Simulation summary

crystal	symmetry	case	theory	remark	result	expt.
InGaS2	Pmn21	-	DFT-PBEsol	without LO-TO splitting	top optical phonon 362 cm-1	-
AuInTe2	R3m	(11-20) surface, 9.1 Å film	DFT-PBE	-	electron affinity 4.04 eV	-
InGaS3 (11-20) surface	R3c	6.4-Å-thick slab	DFT-PBEsol	-	electron affinity 4.99 eV	-
monoclinic KO3Cl (010) surface	P21/m	8.4-Å-thick slab	HSE06@PBE	-	calculated band gap 6.74 eV	bulk KO3Cl (P21/m): band gap 8.0 eV (reflection and photoemission yield spectra)
BaSrTi2O6	Amm2	-	rigid-ion Morse (force field)	doubtful	volume 12.4 Å³/atom	-
MoPt2-type VNi2 (001) surface	-	7.5-Å-thick slab	DFT-PBEsol	-	work function 5.01 eV	-
InAl2As3	P3m1	Pb substituting for Al (site 1 of 2), under -1% of biaxial strain in the (0001) plane ({111} on the underlying cubic axes), 1 in 8	DFT-PBEsol	-	lattice constant a 4.069 Å; lattice constant c 10.33 Å; mean distance from the doped site to its 4 nearest neighbours 2.735 Å; change in volume per atom 2.062 %	-
Rb2KCrF6	Fm-3m	In substituting for Cr, 1 in 4	AM05	-	net spin moment of the cell 9 μB; largest spin moment on one atom 2.759 μB	-